Simulation summary

Task: estimate the r²SCAN result for Sc<sub>2</sub>Pt<sub>8</sub>P (#123) (under 3 GPa).
Answer: V/N 15 A^3/atom

Q: What does r²SCAN give for Cd<sub>6</sub>S<sub>2</sub>Se<sub>3</sub>Te (#8) ((001) in-plane biaxial strain of +1.6%, no out-of-plane cell relaxation)?
A: The ΔE vs. the undeformed cell is 4.959 meV atom⁻¹ and the mean in-plane stress σ<sub>∥</sub> (positive = tensile) is 1.680 GPa.

Q: What does rev-vdW-DF2 give for Ge<sub>2</sub>Sb<sub>2</sub>Se<sub>5</sub> (#164) (ordered, space group P-3m1, 14% unlike pairs)?
A: The D(E) averaged from about 0.4 eV below to about 0.4 eV above E<sub>F</sub> is 0.209 states/eV per atom and the energy difference ΔE with respect to the P-3m1 arrangement having 29% dissimilar-atom pairs is 22.89 meV atom⁻¹.

Task: estimate the SevenNet-l3i5 (machine-learned potential) result for Hf<sub>4</sub>ZrSnN<sub>8</sub> (#38) (ε_[010] = +2.4%, uniaxial).
Answer: V/N 12 A^3/atom

Q: What does r²SCAN give for tin(II) sulfide (#11) (+1.5% (010) biaxial strain)?
A: The V/N is 26 A^3/atom.
Experimentally, unstrained SnS (Pnma) has a volume of 24.54 Å³/atom (diffraction).

Q: What does GW (G₀W₀@r2SCAN) give for indium(III) oxide (#63)?
A: The calculated band gap is 1.5 eV.
As measured, In2O3 (cubic, Ia-3) has a band gap of 2.8 eV.

Task: estimate the MACE-MPA-0 (machine-learned potential) result for LaSnSbO6 (P-31c).
Answer: enthalpy of formation -2.3 eV atom⁻¹

Task: estimate the r2SCAN+D3(BJ) result for LuSe<sub>5</sub> (#63) (-1.5% (010) biaxial strain).
Answer: longest center-to-vertex distance in the Se coordination polyhedron 2.992 angstrom and strain along the (010) plane normal 0.482 %

Q: What does EAM (force field) give for Au<sub>4</sub>Ag<sub>5</sub> (#139)?
A: The shear modulus (VRH average) is 32.66 GPa, the E<sub>Hill</sub> is 89.95 GPa, the single-crystal elastic constant C11 is 173.1 GPa, the single-crystal elastic constant C12 is 77.71 GPa, the single-crystal elastic constant C13 is 111.4 GPa and the single-crystal elastic constant C33 is 150.0 GPa.

Task: estimate the r²SCAN result for Ir<sub>2</sub>NiCuAl<sub>6</sub> (#38) (under 10 GPa).
Answer: D(E) averaged from about 0.2 eV below to about 0.2 eV above E<sub>F</sub> 0.302 states/eV per atom

Task: estimate the HSE result for Ti<sub>2</sub>NbCo<sub>6</sub>Ni<sub>3</sub> (#160) (+0.5% (11-20) biaxial strain) (remark: doubtful: the average over energy may be far from the value at the Fermi level itself, and can even change the other way).
Answer: D(E) averaged from about 0.4 eV below to about 0.4 eV above E<sub>F</sub> 0.482 states/eV per atom

Q: What does r²SCAN give for L12 FePd<sub>3</sub> (opposite spins on successive (110) layers)?
A: The crystallographic density D<sub>x</sub> is 10.80 g/cm³ and the average nearest-neighbor distance is 2.723 angstrom.

Q: What does HSE give for Ta<sub>2</sub>MoSi<sub>2</sub>C<sub>5</sub> (#156) (ordered, space group P3m1, 21% unlike pairs)?
A: The D(E) averaged from about 0.4 eV below to about 0.4 eV above E<sub>F</sub> is 0.286 states/eV per atom.

Task: estimate the HSE result for K<sub>2</sub>CaTiSe<sub>4</sub> (#10).
Answer: enthalpy of formation -1.5 eV atom⁻¹

Q: What does GGA-PBEsol give for Mg<sub>3</sub>Cd<sub>3</sub>S<sub>4</sub>Se<sub>2</sub> (#156)?
A: The crystallographic density D<sub>x</sub> is 3.883 g/cm³, the average nearest-neighbor distance is 2.510 angstrom, the cell length a is 4.136 angstrom, the lattice parameter c is 20.09 angstrom and the ⟨d⟩ from the Cd site to its 4 NNs is 2.546 angstrom.

Task: estimate the SevenNet-l3i5 (machine-learned potential) result for Li<sub>2</sub>InGaSe<sub>2</sub>Te<sub>2</sub> (#5) (remark: without LO-TO splitting).
Answer: highest phonon wavenumber at q = 0 (without LO–TO splitting) 315 cm-1

Task: estimate the LAK result for orthorhombic tungsten monoboride (uniaxial [010] strain of +1.6%, laterally clamped).
Answer: D(E) averaged from about 0.2 eV below to about 0.2 eV above E<sub>F</sub> 0.375 states/eV per atom and ⟨v<sub>F</sub>⟩ 6.914 10⁵ m/s

Task: estimate the HISS result for Ca<sub>2</sub>Ni<sub>4</sub>AgBi<sub>3</sub> (#115).
Answer: D(E) averaged from about 0.2 eV below to about 0.2 eV above E<sub>F</sub> 0.374 states/eV per atom

Task: estimate the r²SCAN result for AgCu<sub>2</sub>Sn<sub>4</sub> (#166).
Answer: V/N 21 A^3/atom

Q: What does r2SCAN+D3(BJ) give for C<sub>2</sub>H<sub>6</sub>Hg<sub>2</sub>O<sub>6</sub>Se<sub>2</sub> (#15) (under 6 GPa)?
A: The calculated band gap is 2.4 eV.

Task: estimate the GGA-PBEsol result for CoV (#221).
Answer: cell length a 2.857 angstrom, crystallographic density D<sub>x</sub> 7.827 g/cm³, average nearest-neighbor distance 2.474 angstrom, min. V–1NN distance 2.474 angstrom and longest center-to-vertex distance in the V coordination polyhedron 2.474 angstrom

Q: What does PET-MAD-S 1.6 (machine-learned potential) give for hexagonal tungsten disilicide (#180) (ε_[1-100] = -0.8%, uniaxial)?
A: The V/N is 13 A^3/atom.
When unstrained WSi2 (I4/mmm) is measured, the volume is 13.48 Å³/atom (diffraction).

Task: estimate the SevenNet-0 (machine-learned potential) result for SmCuO3 (Pm-3m).
Answer: enthalpy of formation -1.9 eV atom⁻¹

Q: What does PBEsol+DMFT give for HfMnC (#189) (-2.4% (0001) biaxial strain)?
A: The calculated band gap is 0.0 eV.

Q: What does GAM give for Cs<sub>2</sub>MnF<sub>2</sub>Br<sub>4</sub> (#139) (using the Cs<sub>2</sub>MnF<sub>2</sub>Cl<sub>4</sub> cell parameters)?
A: The D(E) averaged from about 0.2 eV below to about 0.2 eV above E<sub>F</sub> is 0.146 states/eV per atom, the spin polarization around the Fermi energy is 25.68 % and the highest spin magnetic moment among all atomic sites is 3.258 Bohr magnetons.

Q: What does r2SCAN+D3(BJ) give for C4H10N4O2 (P21/c)?
A: The calculated band gap is 4.7 eV.

Task: estimate the r²SCAN result for Tl<sub>2</sub>SnBr<sub>6</sub> (#225) (using the Tl<sub>2</sub>SnCl<sub>6</sub> cell parameters).
Answer: average nearest-neighbor distance 2.783 angstrom and average distance from the Br site to the atoms in its nearest-neighbour shell 2.568 angstrom

Q: What does WC give for Pd2MnGa (Fm-3m)?
A: The magnetization M is 1.0 μ_B/atom.

Task: estimate the r2SCAN+rVV10 result for Ti<sub>2</sub>Ir<sub>2</sub>Co<sub>2</sub>CdGa (#115) (remark: doubtful: the run may have ended in a false, metastable or unconverged electronic or spin state).
Answer: V/N 14 A^3/atom

Task: estimate the PBEsol+DMFT result for Ca2Pd4AgSb3 (P-4m2).
Answer: largest long-lived d-shell local moment in the paramagnetic state 0.023 Bohr magnetons, maximum instantaneous local moment of a d shell 0.666 Bohr magnetons and quasi-particle mass in units of the bare band mass 1.009

Q: What does r²SCAN give for a sheet of CuCl2 (+2.4% uniaxial strain in its plane, at right angles to a shortest lattice vector)?
A: The cell length a is 3.297 angstrom, the unit cell dimension b is 7.059 angstrom, the average nearest-neighbor distance is 2.276 angstrom, the geometric thickness (center to center of the outermost atoms) is 2.704 angstrom, the min. Cl–1NN distance is 2.276 angstrom and the longest center-to-vertex distance in the Cl coordination polyhedron is 2.276 angstrom.

Q: What does DFT-LDA give for Nb<sub>8</sub>Au (#139)?
A: The D(E) averaged from about 0.2 eV below to about 0.2 eV above E<sub>F</sub> is 0.900 states/eV per atom.